Formula; Symmetry; lab value; Method; Volume [Å³ per atom]
orthorhombic silver aluminate; -; volume 12.73 Å³/atom (diffraction); PET-MAD-S 1.6+D3(BJ) (machine-learned potential); 13
Ga2Al4N3As3; No. 156; -; PET-OMat-S (machine-learned potential); 17
Pt5Au; No. 189; -; SevenNet-l3i5 (machine-learned potential); 16
InNbF8; No. 38; -; r2SCAN+rVV10; 12